Computed values

At the DFT-PBEsol level, Hf3WO8 (Immm) shows a heat of formation of -2.99 eV/atom. According to DFT-HSE06, CoIr7 (Fm-3m) has a calculated band gap E_g of 0.00 eV. At the DFT-r2SCAN level, W3VCN (Imm2) shows a unit-cell edge length a of 4.216 Å, a lattice constant b of 4.250 Å, a cell length c of 7.869 Å, a ρ_calc of 14.80 g/cc, a ⟨d_NN⟩ of 2.071 Å and a shortest center-to-vertex distance in the C coordination polyhedron of 2.081 Å. At the DFT-r2SCAN level, LuGaO3 (R32) shows an effective mass of electrons of 0.34 m_0. According to vdW-DF3-opt1, KVBr6 (F-43m) (remark: doubtful: the gap is so narrow that the bands may be crossed or inverted) has a calculated band gap E_g of 0.10 eV. According to DFT (LDA), Rb2TeCl4I2 (I4/mmm) (at a pressure of 4.5 GPa) has a V/N of 27.6 A^3/atom. According to r2SCAN+rVV10, TaNi5 (Cmmm) (-1.5% (001) biaxial strain) has a DOS within ~0.2 eV of E_F of 0.774 states/eV per atom, a strain energy per atom of 5.252 meV per atom and a direction-averaged in-plane stress σ_ip (positive for tension) of -4.971 GPa. According to rVV10, GeIBr2 (C2/m) (remark: without LO-TO splitting) has a highest optical phonon frequency at Γ of 288 1/cm. At the PET-MAD-S 1.6 (machine-learned potential) level, SrPt2Al (R-3m) shows a V/N of 22.2 A^3/atom. According to r2SCAN+D3(BJ), alpha-Si3N4 (P31c) (+3% (11-20) biaxial strain) has an average ε_∞ of 4.089 and a directionally averaged long-wavelength refractive index of 2.022. In experiments on unstrained Si3N4 (phase not stated), the electronic permittivity is 4. In experiments on unstrained Si3N4 (α, P31c), the refractive index is 2.1 (single crystal). At the GFN1-xTB (tight binding) level, V4TiC4 (I4/m) shows a bulk modulus B of 196 GPa. According to TM, NbCr3 (Immm) has a V/N of 12.9 A^3/atom. At the DFT-PBEsol level, Ti2Mo2C3 (I4/mmm) shows a heat of formation of -0.46 eV/atom. At the DFT-r2SCAN level, La2ZrScGe2 (Immm) (at a pressure of 8 GPa) shows a V/N of 23.2 A^3/atom. At the DFT-HSE06 level, TaV2Ge6 (C222) (with the lattice vectors of TaNb2Ge6) shows a calculated band gap E_g of 0.00 eV. At the DFT-r2SCAN level, CoPdB2 (Amm2) shows a lowest optical phonon frequency at Γ (imaginary shown as negative) of 185.5 1/cm. At the HSE06+D3(BJ) level, Sb2Sc2Se3STe2 (Cm) shows a calculated band gap E_g of 1.04 eV. At the DFT (LDA) level, Cu3SbSe4 (P-43m) (on the lattice of Cu3AsSe4) shows a DOS within ~0.2 eV of E_F of 0.289 states/eV per atom. According to DFT-PBEsol, MgPdNiIn (F-43m) has a lowest optical phonon frequency at Γ (imaginary shown as negative) of 119.0 1/cm, a λ_ep of 0.319 and a 300 K electron mean free path of 14.03 nm. At the PET-OMat-S (machine-learned potential) level, Pb2CGe (P-4m2) shows a G_H of 20.47 GPa, a polycrystalline Young's modulus (Hill) of 54.25 GPa, an elastic tensor component C11 of 72.83 GPa, an elastic tensor component C12 of 38.01 GPa, an elastic tensor component C13 of 43.78 GPa and an elastic tensor component C33 of 69.19 GPa. At the vdW-DF3-opt2 level, Nb5Co (P2/m) shows a calculated band gap E_g of 0.00 eV. According to DFT-PBEsol, Y2In2AlN5 (R-3m) has a bulk modulus B of 183 GPa. According to vdW-DF-cx, Zr2MoC2N (P-3m1) has a DOS within ~0.2 eV of E_F of 0.349 states/eV per atom. According to HISS+SOC, CoPtAl5 (Cm) (with the lattice vectors of CoNiAl5) has a calculated band gap E_g of 0.00 eV. At the rigid-ion Morse (force field) level, Mg2SiO4 (P-3m1) (+1.2% strain applied along the [1-100] axis) shows a strain energy per atom of 0.469 meV per atom and a σ_uniaxial (tensile > 0) of 1.138 GPa. According to DFT-r2SCAN, YSeO (Cmce) (remark: doubtful) has an effective mass of electrons of 0.41 m_0. According to DFT-HSE06, MoIr3 (P63/mmc) (+1.5% biaxial strain in the (0001) plane) has a lowest optical phonon frequency at Γ (imaginary shown as negative) of 97.43 1/cm. At the DFT-r2SCAN level, TiZn6Rh (Fm-3m) shows a ρ_calc of 8.021 g/cc, a ⟨d_NN⟩ of 2.709 Å, a unit-cell edge length a of 7.661 Å and an average nearest-neighbor distance at the 12-coordinate Zn site of 2.709 Å. According to DFT-PBEsol, GaBNP (P3m1) (-1.2% (0001) biaxial strain) has a V/N of 11.5 A^3/atom. According to SOGGA11-X, Ba4ZrSnO8 (Cmmm) has a calculated band gap E_g of 6.97 eV. At the DFT-PBEsol level, YGaF6 (Fm-3m) shows an average ε_∞ of 2.060, a directionally averaged long-wavelength refractive index of 1.435 and a Δn (n_e − n_o) of 0.000. At the DFT-PBEsol level, CaSO4 (I4_1/amd) (remark: without LO-TO splitting) shows a highest optical phonon frequency at Γ of 1103 1/cm. In experiments on CaSO4 (Cmcm), the highest zone-centre phonon is 1160 cm⁻¹ (Raman).